compound  space group  system  experiment  theory  remark  result
zinc-blende AlAs  F-43m  -  smallest direct gap = 2.95 eV (cubic)  PBE0@PBE  -  theoretical smallest direct gap 3.437 eV
trigonal Li2SnF6  P-31m  -  -  mBJ+SOC  -  theoretical smallest direct gap 8.389 eV
tetragonal Al2Se5  I4/m  +1% biaxial strain in the (001) plane  -  DFT-HSE06  -  theoretical smallest direct gap 2.549 eV
Al4As3Sb  Pmm2  at 3 GPa  -  DSH  -  theoretical smallest direct gap 1.520 eV
cubic Ca6SnPbNF  F-43m  -  -  B3LYP  -  theoretical smallest direct gap 1.071 eV
tetragonal CdZn3S4  P-4m2  -  Cd0.25Zn0.75S (alloy, P63mc): band gap = 3.2 eV (film, optical absorption)  DFT-HSE06  -  theoretical smallest direct gap 2.898 eV
SiGe  P3m1  -  -  DFT-HSE06  -  theoretical smallest direct gap 1.388 eV
K3HF2  P-3m1  -  -  DFT-HSE06  -  theoretical smallest direct gap 5.757 eV
rhombohedral Ag2SnGeBr6  R3  -1.5% uniaxial strain along [0001]  -  DFT-HSE06  -  theoretical smallest direct gap 3.687 eV; ΔE vs. the undeformed cell 0.233 meV per atom; uniaxial stress (+ tensile, − compressive) -0.160 GPa
monoclinic MgCuGaSe3  Cm  -  -  DFT-HSE06  -  theoretical smallest direct gap 1.363 eV
SrSe  R3m  -  SrSe (NaCl type, Fm-3m): smallest direct gap = 4.47 eV (single crystal, 2 K, direct gap at X point)  DFT-HSE06  -  theoretical smallest direct gap 3.476 eV
orthorhombic Cd2Hg2ZnTe5  Imm2  -  -  DFT-HSE06  -  theoretical smallest direct gap 0.852 eV
orthorhombic MgHg3Se3Te  Pmm2  -  -  DFT-HSE06  -  theoretical smallest direct gap 0.417 eV
monoclinic Lu2C3N6  C2/m  -  -  B3PW91  -  theoretical smallest direct gap 4.267 eV
cubic SrPbF6  Fm-3m  -  -  DFT-HSE06  -  theoretical smallest direct gap 6.184 eV
MgTlBiCl6  P312  -1.2% biaxial strain in the (11-20) plane  -  RS-DDH  -  theoretical smallest direct gap 5.473 eV
tetragonal TlInSeCl6  I-4  on the lattice of TlInSeBr6  -  DFT-HSE06  -  theoretical smallest direct gap 3.637 eV
tetragonal FeGe2  P42/mnm  -  -  DFT-HSE06  -  theoretical smallest direct gap 1.353 eV; hole effective mass (harmonic mean over directions) 0.203 m_0
tetragonal LiAgB2Se4  I-4  -  -  DD-r2SCANH  -  theoretical smallest direct gap 3.257 eV
SnSi4  R-3m  -  -  DFT-HSE06  -  theoretical smallest direct gap 0.884 eV
rhombohedral RbBiIn2I6  R3  -  -  WC  -  theoretical smallest direct gap 1.421 eV
trigonal Ga2Al4P3As3  P3m1  -  -  DFT-PBEsol  -  theoretical smallest direct gap 1.273 eV
rhombohedral BaCa2SeO6  R-3  +2% biaxial strain in the (0001) plane, other dimensions held  -  HLE16  -  theoretical smallest direct gap 2.837 eV
hexagonal PtS2  P63mc  -  -  DFT (LDA)  -  theoretical smallest direct gap 0.885 eV
monoclinic LuBiO4  P2/c  -  -  ωB97X  -  theoretical smallest direct gap 6.764 eV
orthorhombic WSnO4  Pnna  +1% biaxial strain in the (001) plane  unstrained WSnO4 (β, cubic, P213): band gap = 2.6 eV  DFT-r2SCAN  doubtful: two programs disagree under PBEsol  theoretical smallest direct gap 1.629 eV
rhombohedral In3Al2Sb5  R3m  -  -  DFT-PBEsol  -  theoretical smallest direct gap 0.161 eV
rhombohedral Al2CO  R-3m  +2.25% biaxial strain in the (10-10) plane  -  DFT-r2SCAN  -  theoretical smallest direct gap 0.894 eV
Sr2CdI6  P-31m  at 1.5 GPa  -  rVV10  -  theoretical smallest direct gap 1.819 eV
monoclinic MgTiO3  C2/m  -  MgTiO3 (R-3): band gap = 3.7 eV (298 K)  evGW@r2SCAN  -  theoretical smallest direct gap 7.825 eV
rhombohedral Sc2Te3  R-3  -  -  DFT-r2SCAN  -  theoretical smallest direct gap 0.680 eV
hexagonal K2HfH6  P-62m  +1.5% biaxial strain in the (0001) plane  -  WC  -  theoretical smallest direct gap 3.970 eV